We ran r2SCAN on Cs2AgAuSe2 (space group P-6m2, hexagonal) and found that its elastic constant C44 is 13.75 GPa, its Poisson's ratio (Hill average) is 0.303, its longitudinal speed of sound in a polycrystal is 2.897 km/s, its transverse speed of sound in a polycrystal is 1.541 km/s and its elastic Debye temperature is 160.9 K. We ran PBEsol on FePb2TaO6 (space group I4/m, tetragonal) (remark: not the ground state) and found that its magnetic moment is 0.5 μB/atom. We ran r2SCAN+SOC on ZrTaTi6 (space group Amm2, orthorhombic) and found that its density of states within about 0.2 eV of the Fermi level is 1.008 states/eV per atom. When WP (MnP-type, Pnma) is measured, the density is 12.3 g/cm³. When WP (space group I41/amd, tetragonal) is calculated with r2SCAN, the density is 11.97 g/cm³, the mean distance to the nearest neighbour is 2.466 Å, the lattice constant a is 3.183 Å, the lattice constant c is 23.53 Å and the mean distance from the P site to its 2 nearest neighbours is 2.466 Å. Experimentally, CdTe (F-43m) has a volume of 34.01 Å³/atom (diffraction). We ran rSCAN on wurtzite CdTe and found that its volume is 35 Å³/atom. We ran PBEsol on Ba2CdAs2 (space group Ibam) (+3% shear strain between [001] and [010]) and found that its energy relative to the unstrained cell is 1.233 meV/atom and its shear stress is 0.414 GPa. When FeAsO4 (space group C2, monoclinic) (at the lattice parameters of FePO4) is calculated with PBEsol+DMFT, the largest lasting moment of a d shell in the paramagnet is 4.677 μB and the largest instantaneous moment of a d shell is 4.706 μB. When TbPdC2 (space group Amm2, orthorhombic) (at the lattice parameters of TbNiC2) is calculated with PBEsol, the magnetic moment is 1.5 μB/atom.